With GGA-PBE, we obtain for a neutral O interstitial in MgCd3Zn2O6 (P3m1) (36-atom cell) a maximum atomic displacement in the host lattice of 0.642 Å.
With PET-OMat-S (machine-learned potential), we obtain for Nb₂WV₃C₃ (R3) a formation energy per atom of -0.42 eV atom⁻¹.
With PET-OMat-S (machine-learned potential), we obtain for a neutral Mo vacancy (site 1 of 2) in VMo3N4 (P-3m1) (32-atom cell, from the pure elements) an energy of formation of 1.20 eV.
With SevenNet-0 (machine-learned potential), we obtain for A-type europium(III) oxide (P-3m1) a mean atomic volume of 15.0 A^3/atom. Measurements on Eu2O3 (Ia-3) find a volume of 16.05 Å³/atom (diffraction).
With DFT-LDA, we obtain for an isolated sheet of ZrTi₃N₄Cl₄ (Cmm2) (N = 2 layers) (remark: doubtful) a CBM depth below vacuum of 6.30 eV.
Calculations on a fluorine dopant on an oxygen site (F_O) in α-tin monoxide (P4/nmm) (1 of 16 replaced) with r2SCAN+D3(BJ) yield an energy of substitution of 0.10 eV.
Calculations on a sheet of 1T-SnSe2 (P-3m1) (4 layers) with PBE+D3(BJ) yield a mean nearest-neighbour distance of 2.726 Å, a thickness t measured between outermost atomic centres of 21.25 Å and a mean interlayer distance of 6.019 Å.
Calculations on In₂AlGaMg₂O₈ (Pm) with SevenNet-0 (machine-learned potential) yield a formation energy per atom of -2.24 eV atom⁻¹.
With PET-MAD-S 1.6 (machine-learned potential), we obtain for Na₃Li₃Cl₄Br₂ (C2/m) a mean atomic volume of 20.8 A^3/atom.
Calculations on ScGaF₆ (R-3) with GGA-PBE (remark: doubtful) yield a conduction-band effective mass of 0.97 m0.
Calculations on a L12 PtNi₃(111) slab (Pm-3m) (6.3 Å thin film) with GGA-PBE yield a mean nearest-neighbour distance of 2.540 Å, a film thickness measured between the outermost atomic centers of 4.208 Å and a minimum distance between any two atoms of 2.523 Å.
Calculations on a ZrTiGe₂Si₂(100) slab (C2) (6.6 Å thin film) with rSCAN yield a work function Φ of 4.23 eV.
Calculations on a neutral tin antisite on the selenium site (Sn_Se) in SnSSe (Imma) (supercell size: 24 atoms) with r2SCAN+rVV10 yield a calculated E_LUMO − E_HOMO of 0.000 eV.
With GGA-PBE, we obtain for Ru (Fm-3m) an intraband plasma frequency ω_p (isotropic average) of 10.43 eV, an orientationally averaged ρλ figure of merit of 3.529 10⁻¹⁶ Ω m², a Hill-averaged Poisson ratio of 0.259, an isotropic aggregate V_P of 6.705 km/s, a speed of sound (shear waves, polycrystal) of 3.826 km/s and a Debye characteristic temperature from elastic data of 528.7 K. As measured, Ru (P63/mmc) has a product of resistivity and mean free path of 5.06 10⁻¹⁶ Ω m² (film, by Fuchs' model, Fuchs-Sondheimer fit of resistivity against thickness) and a longitudinal speed of sound of 6.78 km/s (single crystal, 295 K). As measured, Ru (hcp, P63/mmc) has a Poisson's ratio of 0.25 and a transverse speed of sound of 3740 m/s. As measured, Ru (hexagonal, P63/mmc) has a Debye temperature of 600 K (approximate).
Calculations on an aluminum dopant on a germanium site (Al_Ge) (site 1 of 2) in SnZrGe₂Si₂N₈ (Pm) (1 of 6 replaced) with HSE06+D3(BJ) (remark: doubtful) yield a net μ_spin per cell of 1 Bohr magnetons.
Calculations on Br substituting for S in Zn2SSe (Pmn21) (1 in 8) with r²SCAN yield an energy of substitution of 2.23 eV.
Calculations on a substitutional bromine impurity (Br_Se) in t-selenium (1 of 27 replaced) with RPBE+D3(BJ) (remark: doubtful) yield a net μ_spin per cell of 0.184 Bohr magnetons and a highest spin moment of any atom of 0.048 Bohr magnetons.
With r2SCAN+D3(BJ), we obtain for an isolated sheet of ordered W₀.₅Mo₀.₅Se₂ (C2/m) (N = 2 layers) a calculated lowest direct bandgap of 1.460 eV. In experiments on bulk W0.5Mo0.5Se2 (alloy, P63/mmc), the smallest direct gap is 1.6 eV (80 K, reflectance).
Calculations on rock-salt titanium nitride (Fm-3m) with GGA-PBEsol yield an a-axis lattice constant of 4.204 Å, a theoretical density of 5.531 g cm⁻³, a mean nearest-neighbour distance of 2.102 Å and an average nearest-neighbor distance around Ti (CN = 6) of 2.102 Å. In experiments on TiN (Fm-3m), a = 4.238 Å (NaCl type) and the density is 5.44 g/cm³ (NaCl type).
With GGA-PBE, we obtain for GeWO₅ (Pmc2₁) a conduction-band effective mass of 0.65 m0.
With revPBE, we obtain for a Hf₃CN₂(010) slab (Immm) (6.9 Å thin film) an electronic density of states near the Fermi level (within about 0.2 eV) of 0.256 states/eV per atom.
With GGA-PBE, we obtain for TiTaAgAl₃ (Amm2) an a-axis lattice constant of 4.157 Å, a unit cell dimension b of 3.985 Å and a length of lattice vector c of 11.97 Å.
With GGA-PBE, we obtain for the (001) surface of alpha-Sn (Fd-3m) (13.1 Å film, hydrogen-capped) a VBM depth below vacuum of 4.58 eV.
Calculations on ferroelectric lithium niobate with HSE06@PBE yield a calculated lowest direct bandgap of 5.591 eV. Measurements on it find a smallest direct gap of 4.0 eV (single crystal, 298 K, direct transition).
Calculations on zinc-blende gallium nitride (F-43m) with GGA-PBEsol yield a calculated band gap of 1.73 eV. Experimentally, it has a band gap of 3.3 eV (zincblende, 0 K, direct).
With r2SCAN+D3(BJ)-ATM, we obtain for neutral hydrogen in an interstitial position (Hᵢ) in monoclinic hafnium oxide (oxygen-rich, 24 atoms/cell) (remark: doubtful: it includes the strain energy of another functional's geometry) an energy of formation of 2.70 eV.
Calculations on a TiMo(010) slab (Cmmm) (6.9 Å thin film) with DFT-LDA yield a work function Φ of 5.13 eV.
With GGA-PBE, we obtain for S substituting for P (site 1 of 2) in Ga2PSb (R3m) (25% S) (remark: doubtful) a net μ_spin per cell of 0.102 Bohr magnetons and a highest spin moment of any atom of 0.034 Bohr magnetons.
Calculations on the (110) surface of C (Fd-3m) (15.1 Å film, hydrogen-capped) with non-SCC DFTB+LJ (tight binding) yield a calculated band gap of 7.80 eV. As measured, bulk C (diamond, Fd-3m) has a band gap of 5.5 eV (298 K).
Calculations on a chlorine dopant on a sulfur site (Cl_S) (site 3 of 3) in a sheet of Hf₃TaS₃Se₅ (11.1% Cl doping) with DFT-LDA (remark: doubtful: the cells may differ in a second way, such as a distortion that only some of them made, so their differences needn't come from the stated change) yield a work function Φ of 5.33 eV.
Calculations on the (001) surface of CuAl4 (Immm) (14.0 Å film) with r²SCAN yield a calculated band gap of 0.00 eV.
With r²SCAN, we obtain for V₄Co₂Ni₂Si₃Ge (Fmm2) a highest spin moment of any atom of 0.787 Bohr magnetons.